Simulation summary

compound & space group & system & method & remark & result & experiment \\
\hline
(100) Ag₂Al₂Sr surface & I4/mmm & 4.3 Å thick layer & HISS & - & theoretical energy band gap 0.00 eV & - \\
B₂CaCo₄Ga₂Sr & C2 & - & DFT (LDA) & doubtful: it includes the strain energy of another functional's geometry & formation energy per atom -0.20 eV atom⁻¹ & - \\
BiBrSe & - & neutral Bi-site vacancy in a sheet, 36-atom supercell, elemental reference states & DFT-r2SCAN & - & formation energy E_f 4.43 eV & - \\
alpha-O₄TeV & - & - & HSE12 & - & net magnetic moment μ 0.17 μ_B/atom & - \\
(100) Ni₄Pt₇ surface & P-1 & 4.5 Å thick layer & PBEsol+DMFT & - & maximum long-time d-shell magnetic moment in the paramagnetic phase 0.678 μ_B; largest instantaneous d-shell magnetic moment 1.071 μ_B; quasiparticle mass renormalisation 1.886 & - \\
O₃Sn₂ & C2/m & - & DD-RSH-CAM & - & theoretical largest eigenvalue gap in the neighborhood of the Fermi level 1.996 eV; theoretical HOMO-LUMO gap 1.996 eV & - \\
Ir₂NbV & P4/mmm & - & DFT (LDA) & - & density of states within about 0.4 eV of the Fermi energy 1.007 states/eV per atom & - \\
GePrRu & P4/nmm & - & DFT-HSE06 & - & density of states within about 0.2 eV of the Fermi energy 0.523 states/eV per atom; spin polarization around the Fermi energy -17.76 %; max. atomic spin moment m_s 2.128 μ_B & ordered moment = 2.39 μB (for Pr, neutron diffraction) \\
(100) Na₂PS₄Tl surface & I-42m & 14.1 Å thick layer & DFT-HSE06 & - & mean nearest-neighbor separation 2.370 angstrom; film thickness measured between the outermost atomic centers 13.15 angstrom; min. internuclear distance 2.023 angstrom & - \\
kawazulite (Bi₂SeTe₂) & - & Si substituting for Bi, 1 out of 14 & optB88-vdW & - & substitutional energy 1.47 eV & - \\
KH8N3 & C2221 & - & MN15-L & - & theoretical largest eigenvalue gap in the neighborhood of the Fermi level 1.886 eV; theoretical HOMO-LUMO gap 1.886 eV & - \\
(100) CoLaNiP₂ surface & I-4m2 & 5.7 Å thick layer & DFT-r2SCAN & - & mean nearest-neighbor separation 2.314 angstrom; film thickness measured between the outermost atomic centers 4.296 angstrom; min. internuclear distance 2.099 angstrom & - \\
CdGeInSe₄Tl & I222 & - & rev-vdW-DF2 & - & formation energy per atom -0.40 eV atom⁻¹ & - \\
PbSSnTe & P-1 & As substituting for Te (next to 4 Pb and 2 Sn), 1 out of 8 & DFT-PBEsol & - & a-axis length 4.295 angstrom; cell parameter along the b axis 7.352 angstrom; unit cell dimension c 7.454 angstrom; mean distance between the dopant and its 6 nearest neighbours 2.952 angstrom; relative variation of the volume per atom -1.801 % & - \\
(001) La₅Mg₆Sr surface & Immm & 8.4 Å thick layer & r2SCAN+SOC & doubtful & density of states within about 0.2 eV of the Fermi energy 1.348 states/eV per atom & - \\
(010) Ba₂Br₂CN₂ surface & C2/m & 4.6 Å thick layer & DFT-r2SCAN & - & E_vac − E_CBM 1.53 eV & - \\
Zr2TiNbN4 & P4mm & (110) surface, 4.4 Å film & r2SCAN+SOC & - & density of states within about 0.2 eV of the Fermi energy 0.572 states/eV per atom & - \\
(100) HfInIr₂ surface & I4/mmm & 6.4 Å thick layer & optB88-vdW & - & work function 4.50 eV & - \\
(100) FePt₃ surface & I4/mmm & 7.7 Å thick layer & DFT (LDA) & - & work function 5.41 eV & - \\
rock-salt GaTe & Fm-3m & B substituting for Te, 1 out of 16 & DFT (LDA) & doubtful: it includes the strain energy of another functional's geometry & substitutional energy 2.80 eV & - \\
AlAsIn₅N₅ & P1 & Zn substituting for In (site 3 of 5), 1 out of 10 & r2SCAN+D3(BJ) & - & density of states within about 0.4 eV of the Fermi energy 0.047 states/eV per atom & - \\
CoPdZn₆ & P4/mmm & neutral Co-site vacancy, 32-atom supercell & DFT-r2SCAN & - & average outward relaxation of the first-neighbor shell around the defect 0.023 angstrom; max. displacement of host atoms 0.103 angstrom & - \\
B₂SiTa₅ & Fmmm & In substituting for Si, 1 out of 4 & WC & - & density of states within about 0.4 eV of the Fermi energy 0.381 states/eV per atom & - \\
ordered Sn₀.₇₅Ge₀.₂₅Se & Pm & Bi substituting for Se (site 1 of 4), 1 out of 16 & PET-OMAD-S (machine-learned potential) & doubtful: it includes the strain energy of another functional's geometry & substitutional energy 1.29 eV & - \\